GGA-PBEsol predicts that NaIF2 (space group R-3m, No. 166) has a mass per unit volume of 3.482 g/cc, a nearest-neighbor distance averaged over all atoms of 2.116 Å, a cell length a of 6.037 Å, a c-axis lattice parameter of 8.519 Å and a Na-site bond length averaged over the 2 nearest neighbours of 2.157 Å.

r²SCAN predicts that Sr2CdWO6 (space group Imm2, No. 44) has an enthalpy of formation of -2.57 eV atom⁻¹.

PET-OMAD-S (machine-learned potential) gives cubic GeTe (space group Fm-3m) an atomic volume of 25.6 Å^3/atom. In experiments on GeTe (Fm-3m), the volume is 27.27 Å³/atom (diffraction).

DFT-LDA gives SnS (space group R3m, No. 160) an atomic volume of 23.1 Å^3/atom. Experimentally, SnS (Pnma) has a volume of 24.31 Å³/atom (diffraction).

PET-OMAD-S (machine-learned potential) gives WTiO4 (space group Cmmm, No. 65) a Voigt–Reuss–Hill shear modulus of 94.22 GPa and a Hill-averaged Young's modulus of 250.3 GPa.

DFT-LDA gives YScGa2N4 (space group R-3m, No. 166) an enthalpy of formation of -1.23 eV atom⁻¹.

DFT-LDA predicts that TaWSe4 (space group C2/m) has a calculated electronic band gap of 0.00 eV.

GFN1-xTB (tight binding) predicts that Pb4SnSe5 (space group I4/mmm) has an atomic volume of 25.2 Å^3/atom.

GGA-PBEsol predicts that Cr2CGe MAX phase (space group P63/mmc, No. 194) has a DOS within ~0.2 eV of EF of 0.943 states/eV per atom.

MEAM (force field) predicts that TiAl (space group P4/nmm, No. 129) has a softest optical mode frequency at q = 0 (negative if unstable) of 89.08 cm-1.

SCAN gives Ga3Al2InSb6 (space group Cm, No. 8) (uniaxially strained by +1.6% along [100]) a DOS within ~0.4 eV of EF of 0.389 states/eV per atom.

GGA-PBE gives GaAlN2 (space group P3m1) a bulk modulus B of 183 GPa.

PBE+D3(BJ) gives wurtzite GaSb (space group P63mc) (-3% biaxial strain in the (10-10) plane) a softest optical mode frequency at q = 0 (negative if unstable) of 21.88 cm-1.

GGA-PBE predicts that Bi2O2Se (space group I4/mmm, No. 139) has a calculated smallest direct gap of 1.279 eV.

GGA-PBE predicts that FeCo7 (space group Pmm2, No. 25) has a magnetization M of 1.70 μB per atom.

GGA-PBEsol predicts that CrB-type NiB (uniaxial strain ∥ [001]: +1.5%, transverse dimensions constant) has a nearest-neighbor distance averaged over all atoms of 1.945 Å, a shortest B–X distance (X in the first shell) of 1.803 Å and a largest B–ligand distance in the first coordination shell of 1.803 Å.

GGA-PBEsol gives AlCu (space group Pm-3m, No. 221) (constrained to the TiCu lattice) (remark: without LO-TO splitting) a highest optical phonon frequency at Γ of 211 cm-1.

HSE06@PBE predicts that MgTe (space group P6422, No. 181) has a calculated smallest direct gap of 2.598 eV. In the lab, MgTe (F-43m) shows a band gap of 3.6 eV.

GGA-PBE gives vacancy-ordered double perovskite Cs2HfCl6 an atomic volume of 34.3 Å^3/atom.

GGA-PBE predicts that rutile-type ZrO2 (space group P42/mnm) (+2.4% biaxial strain in the (001) plane) has a calculated electronic band gap of 3.32 eV. Measurements on unstrained ZrO2 (P21/c) find a band gap of 5.5 eV.

AM05 predicts that rock-salt AgBr (biaxially strained by +1% in the (111) plane, cell otherwise fixed) has a total energy per atom referenced to zero strain of 1.310 meV atom⁻¹ and an average in-plane stress (σxx + σyy)/2 (tensile > 0) of 0.871 GPa.

DFT-LDA predicts that MgZn3Se4 (space group Pm-3m, No. 221) (remark: doubtful) has a DOS within ~0.2 eV of EF of 0.259 states/eV per atom.

GGA-PBE gives LiFePO4 (space group I-4, No. 82) a magnetization M of 0.57 μB per atom. When LiFePO4 (orthorhombic olivine, Pnma) is measured, the saturation moment per atom is 0.6286 μB (single crystal, in a saturating field, 5 K, pulsed-field magnetization).

SevenNet-0 (machine-learned potential) predicts that a 2D slab of SnSe2 has an enthalpy of formation of -0.38 eV atom⁻¹.

GGA-PBE gives PbSnSTe (space group R3m, No. 160) (pressure: 1 GPa) a volume strain εV of -2.637 %.

GGA-PBEsol predicts that SnHgSe2 (space group P-4m2, No. 115) (remark: without LO-TO splitting) has a highest optical phonon frequency at Γ of 139 cm-1.

MS2 gives Al2PSb (space group P3m1, No. 156) (uniaxially strained by -1.5% along [11-20]) a reciprocal of the direction-averaged inverse hole effective mass of 0.294 mₑ.

GGA-PBE predicts that rutile VO2 (space group P42/mnm, No. 136) (remark: doubtful) has a maximum local spin moment of 0.833 μB.

GGA-PBEsol gives L12 AuPd3 (space group Pm-3m, No. 221) a DOS within ~0.2 eV of EF of 1.311 states/eV per atom.

r²SCAN predicts that HfZrTi2O8 (space group C222) (+2% biaxial strain in the (100) plane, other dimensions held) (remark: doubtful) has a reciprocal of the direction-averaged inverse hole effective mass of 3.028 mₑ.

r²SCAN predicts that InAu2Sb (space group P-6m2, No. 187) (remark: doubtful: it includes the strain energy of another functional's geometry) has an enthalpy of formation of -0.17 eV atom⁻¹.

PET-OMat-S (machine-learned potential) gives CuPt-ordered InGaP2 (space group R3m) (+0.5% uniaxial strain along [0001]) (remark: without LO-TO splitting) a highest optical phonon frequency at Γ of 335 cm-1. Experimentally, unstrained InGaP2 (alloy, F-43m) has a highest zone-centre phonon of 372 cm⁻¹ (infrared transmission).